Formula; Space group; System; experiment; Method; Remark; Result
Cd4HgO5; No. 87; -; -; AM05; -; cell volume per atom 13.4 Å³ per atom
I4Rb2S; No. 139; -; -; AM05; without LO-TO splitting; top zone-centre optical mode 202 cm⁻¹
HfRh3Zr2; No. 71; -1.5% equibiaxial strain in (001), other strain components zero; -; DFT-r2SCAN; -; "mean NN distance 2.699 Å; minimum first-shell distance around Hf 2.684 Å; longest Hf–neighbour distance in the first coordination sphere 2.687 Å"
Y3Co2Zn; P4/mmm; -; -; LDA+U; -; total magnetic moment per atom 0.03 Bohr magnetons per atom
CaSiZn; No. 194; under biaxial strain of -1.5% in the (0001) plane; -; DFT-r2SCAN; -; cell volume per atom 20.7 Å³ per atom
FeInPt6; No. 123; -; -; DFT-r2SCAN; -; "near-Fermi-level density of states (DOS, window half-width ≈ 0.2 eV) 0.646 states/eV per atom; spin polarisation near the Fermi level 5.92 %; largest local magnetic moment (spin contribution) 3.582 Bohr magnetons"
MoPt7; No. 187; -; -; DFT-PBEsol; -; "near-Fermi-level density of states (DOS, window half-width ≈ 0.2 eV) 1.277 states/eV per atom; Voigt–Reuss–Hill shear modulus 79.55 GPa; modulus of elasticity (Hill average) 218.8 GPa; C11 436.3 GPa; C12 222.6 GPa; C13 221.1 GPa"
MoPtS6V; No. 8; P = 4 GPa; -; DFT-HSE06; -; calculated E_gap 0.00 eV
CoMn4V4; No. 139; -; -; DFT-PBEsol; -; E_f -0.15 eV per atom
LaLiCdAs2; P3m1; -0.75% biaxial strain in the (0001) plane; -; DFT-HSE06; -; m_e* 0.42 m_e
Ir3NiSi2; No. 69; -; -; DFT-r2SCAN; -; "near-Fermi-level density of states (DOS, window half-width ≈ 0.4 eV) 0.585 states/eV per atom; configurational energy (P-4m2 ordering taken as zero) 12.24 meV per atom"
Mg3ZnSe2Te2; R3m; -; -; DFT-r2SCAN; -; cell volume per atom 28.6 Å³ per atom
L12 yttrium trialuminide; No. 221; -; -; PET-OMAD-S (machine-learned potential); -; cell volume per atom 18.9 Å³ per atom
alpha-titanium; -; +2.25% shear deformation between [0001] and [11-20]; unstrained Ti (P63/mmc): band gap 0 eV (a metal, no gap); DFT-HSE06; -; calculated E_gap 0.00 eV
Al3CoCu3Pt; No. 99; -; -; MACE-MPA-0 (machine-learned potential); -; minimum optical phonon frequency ω_min at the Γ point (imaginary modes negative) 83.25 cm⁻¹
copper(II) tantalate (CuTa2O6); No. 113; -; -; DFT-r2SCAN; -; "largest local magnetic moment (spin contribution) 0.719 Bohr magnetons; configurational energy (P42/mnm ordering taken as zero) 0.371 meV per atom"